DFT results

Calculations on Nᵢ⁰ in Rh₄Cu₅ (I4/mmm) (supercell size: 27 atoms) with HSE03 yield a density of states within about 0.4 eV of the Fermi level of 0.669 states/eV per atom.
Calculations on TaVMo₂S₆Se₂ (Pm) with PBEsol yield a density of states within about 0.4 eV of the Fermi level of 0.376 states/eV per atom, a spin polarisation near the Fermi level of -7.36 % and a largest spin moment on one atom of 0.574 μB.
Calculations on InSb (P4/nmm) with OFR2 yield a volume of 28.2 Å³ per atom. When InSb (F-43m) is measured, the volume is 34.12 Å³/atom (diffraction).
With PBEsol, we obtain for TeSe₃O₈ (C2) a bulk modulus of 31 GPa.
With MACE-MPA-0 (machine-learned potential), we obtain for In_{Y}⁰ in Y₃AgIn₅ (P31m) (27 atoms per supercell, pure elements as reference) a formation energy of 1.82 eV.
Calculations on Ru_{Nb} in cubic double perovskite strontium aluminum niobate (1 in every 4 substituted) with r2SCAN yield a lattice constant a of 7.769 Å, a mean distance from the doped site to its 6 nearest neighbours of 1.953 Å and a change in volume per atom of -0.778 %.
With r2SCAN, we obtain for a WIr₃Co₂(110) slab (C2/m) (5.1 Å thin film) a mean distance to the nearest neighbour of 2.487 Å, a distance between the film's outermost nuclei of 3.962 Å and a shortest distance between two atoms of 2.425 Å.
With PBEsol, we obtain for GdScCu₈Ga₂ (P-4m2) a density of 8.420 g/cm³, a mean distance to the nearest neighbour of 2.543 Å, a mean distance from Gd to its 16 nearest neighbours of 2.949 Å and a mean distance from Sc to its 16 nearest neighbours of 2.877 Å.
With r2SCAN, we obtain for Ba2Sr4Te5S (P-1) a hole mass (harmonic mean over directions) of 0.434 m_e, a shear modulus (Hill average) of 21.70 GPa, a Young's modulus (Hill average) of 53.92 GPa, an energy of mixing from BaSr2S3 and BaSr2Te3 in the C2/c structure of 26.61 meV/atom, a Poisson's ratio (Hill average) of 0.242 and a longitudinal speed of sound in a polycrystal of 3.683 km/s.
With PBEsol, we obtain for the (100) surface of BaMg2Si2 (I4/mmm) (6.9 Å film) a density of states within about 0.2 eV of the Fermi level of 0.525 states/eV per atom.
Calculations on B_{C} in Ta₄ZnC₂P (P-6m2) (1 in every 8 substituted) with r2SCAN yield a density of states within about 0.4 eV of the Fermi level of 0.278 states/eV per atom.
With r2SCAN, we obtain for Se_{Te} in Pd₅Ag₂Te (I4mm) (1 in every 4 substituted) a substitution energy of 0.56 eV.
With PBEsol, we obtain for a RhAgTe₄(100) slab (P2/m) (10.2 Å thin film) a density of states within about 0.2 eV of the Fermi level of 0.446 states/eV per atom.
Calculations on V_{Fe}⁰ in CsFeF₄ (P4/nmm) (supercell size: 24 atoms) with PBEsol (remark: not the ground state; doubtful: two programs disagree under PBEsol) yield a calculated gap between filled and empty levels of 0.000 eV.
Calculations on NaPdO₆I (P312) with HLE16 yield a calculated smallest direct gap of 1.645 eV.
With PBEsol, we obtain for Nb substituting for Hf in KCuHfS3 (Cmcm) (1 in 6) a net spin moment of the cell of 1 μB and a largest spin moment on one atom of 0.554 μB.
With LDA+U, we obtain for Co_{Ge} in post-perovskite magnesium metagermanate (1 in every 6 substituted) a net spin moment of the cell of 3 μB and a largest spin moment on one atom of 2.468 μB.
Calculations on a 2D sheet of scandium oxychloride (ScOCl) (Pmmn) (2L) with HISS yield an ionization potential of 9.93 eV.
Calculations on the (100) surface of Ir4Pt5 (I4/mmm) (16.5 Å film) with HSE03 yield a density of states within about 0.2 eV of the Fermi level of 1.128 states/eV per atom.
With MS-B86bl, we obtain for La substituting for Sr in BaSrZnAl (R3m) (1 in 7) (remark: doubtful: it includes the strain energy of another functional's geometry) a substitution energy of 0.02 eV.
With optB88-vdW, we obtain for Ga_{V} in rutile vanadium dioxide (1 in every 8 substituted) a density of states within about 0.4 eV of the Fermi level of 0.467 states/eV per atom, a spin polarisation near the Fermi level of 78.14 %, a net spin moment of the cell of 5.997 μB and a largest spin moment on one atom of 1.200 μB.
Calculations on MnFeAs (P-62m) with PBEsol yield a density of states within about 0.2 eV of the Fermi level of 0.552 states/eV per atom, a spin polarisation near the Fermi level of -65.20 % and a largest spin moment on one atom of 2.962 μB. Measurements on MnFeAs (P4/nmm) find an ordered moment of 3.6 μB (for Mn, neutron diffraction).
Calculations on the (100) surface of Pd6ZnSi (I4/mmm) (8.1 Å film) with HSE06 yield a calculated band gap of 0.00 eV.
With PBEsol, we obtain for CoSb2O6 (P-31m) (remark: not the ground state) a net magnetic moment of 0.33 μB per atom.
With HSE06, we obtain for Al27CuNi17 (R3m) a density of states within about 0.4 eV of the Fermi level of 0.207 states/eV per atom.
With HISS, we obtain for a CdHg₂Zn₂Se₅(010) slab (Imm2) (4.2 Å thin film) a calculated smallest direct gap of 2.495 eV.
Calculations on V substituting for Cr in CrWN2 (Cm) (1 in 8) with PBEsol yield a lattice constant a of 4.913 Å, a lattice constant b of 2.860 Å, a lattice constant c of 5.525 Å, a mean distance from the doped site to its 6 nearest neighbours of 2.104 Å and a change in volume per atom of -0.170 %.
With PET-OMat-S (machine-learned potential), we obtain for a neutral Ga vacancy in SrGaSi (I41md) (30-atom cell, from the pure elements) a formation energy of 0.88 eV.
Calculations on VNb₂TaO₈ (Imm2) with HSE06 (remark: not the ground state) yield a net magnetic moment of 0.33 μB per atom.
With r2SCAN+D3(BJ)+SOC, we obtain for Sc_{Sn}⁰ (next to 4 Sc and 8 Sn) in LaScSn₆ (P4/mmm) (32 atoms per supercell, pure elements as reference) (remark: doubtful: it includes the strain energy of another functional's geometry) a formation energy of -1.54 eV.
With r2SCAN, we obtain for the (100) surface of Na2AgAsS4 (I-4) (3.5 Å film) a calculated band gap of 2.49 eV.
Calculations on a WCo₂Al(110) slab (P4/mmm) (5.7 Å thin film) with LDA yield a work function of 4.95 eV.